First-principles data

- cadmium scandium tin oxide CdSc2SnO6 (space group R3), +1% uniaxial strain along [0001]: HSE06 calculated smallest direct gap 4.269 eV, median energy of the optical transitions 9.417 eV
- intermetallic CoSnAl2 (space group Cmcm), on the lattice of CoGaAl2: r2SCAN elastic Debye temperature 418.3 K
- NiAg4Cu3 (space group C2/m): SevenNet-0 (machine-learned potential) lowest optical phonon at the zone centre (negative if imaginary) 11.46 cm⁻¹
- Fe8Li3ZnGe4 (space group I4/mmm): PBEsol density of states within about 0.4 eV of the Fermi level 0.889 states/eV per atom, spin polarisation near the Fermi level -50.77 %, elastic constant C11 107.2 GPa, elastic constant C12 114.9 GPa, elastic constant C13 53.85 GPa, elastic constant C33 170.6 GPa
- indium carbide In4C3 (space group R-3m): PBEsol density of states within about 0.2 eV of the Fermi level 0.051 states/eV per atom
- cesium calcium zinc sulfide Cs2CaZn2S4 (space group C2/m), +1% uniaxial strain along [010]: r2SCAN+D3(BJ)-ATM energy relative to the unstrained cell 0.503 meV/atom, uniaxial stress, positive in tension 0.610 GPa
- Pb2Sb2Te3S2 (space group Cm): HSE06 calculated band gap 0.43 eV
- intermetallic CoFePdNi (space group P2/m): PBEsol (remark: without LO-TO splitting) highest zone-center phonon 292 cm-1
- intermetallic CoNiAl2 (space group Fm-3m): r2SCAN volume 11.7 Å³/atom
- intermetallic PtPd5 (space group C2/m): EAM (force field) shear modulus (Hill average) 59.24 GPa, Young's modulus (Hill average) 162.3 GPa, Poisson's ratio (Hill average) 0.370, longitudinal speed of sound in a polycrystal 4.562 km/s, transverse speed of sound in a polycrystal 2.074 km/s, elastic Debye temperature 284.7 K
- NaAl2S3I (space group Cm), on the lattice of AgAl2S3I: HSE06 calculated band gap 3.24 eV
- Fe2Ni (space group P-3m1): HSE06 magnetic moment 2.44 μB/atom
- PbCu3Te2Se2 (space group Fmm2): PBEsol bulk modulus 60 GPa
- intermetallic Y3Co2In4 (space group P-6): PET-OMat-S (machine-learned potential) (remark: without LO-TO splitting) highest zone-center phonon 175 cm-1
- VTaMnGe (space group F-43m), on the lattice of VCrMnGe: LDA magnetic moment 0.00 μB/atom
- calcium praseodymium scandium oxide CaPr2Sc2O7 (space group I4/mmm): MACE-MPA-0 (machine-learned potential) lowest optical phonon at the zone centre (negative if imaginary) -152.6 cm⁻¹
- Ca2BiInS5 (space group Cmc21), at 6 GPa: HSE06 calculated band gap 2.36 eV
- intermetallic Au3Cd (space group I4/mmm), -1% uniaxial strain along [110]: r2SCAN volume 18.1 Å³/atom [measured: unstrained Au3Cd (P4/mmm): volume = 17.46 Å³/atom (diffraction)]
- intermetallic PtCo3 (space group Imm2): HSE06 calculated band gap 0.00 eV
- sodium niobate (space group Pm-3m), at 4 GPa: HSE06 calculated band gap 3.06 eV [measured: NaNbO3 (cubic perovskite, Pm-3m) at ambient pressure: band gap = 3.29 eV]
- Ni5Si2 (space group C2/c): r2SCAN formation energy -0.44 eV/atom [measured: Ni5Si2 (P321): formation enthalpy = -72 kcal/mol (298 K)]
- CHN5O3 (space group Cc), -0.8% uniaxial strain along [001]: r2SCAN+rVV10 calculated band gap 3.42 eV
- intermetallic ZrPdAuTl (space group F-43m): TM formation energy -0.40 eV/atom
- manganese iridium oxide MnIrO4 (space group P2/m), -2% biaxial strain in the (100) plane: r2SCAN+rVV10 (remark: doubtful) longest distance from Mn to its first shell of neighbours 1.919 Å, strain normal to the (100) plane 2.515 %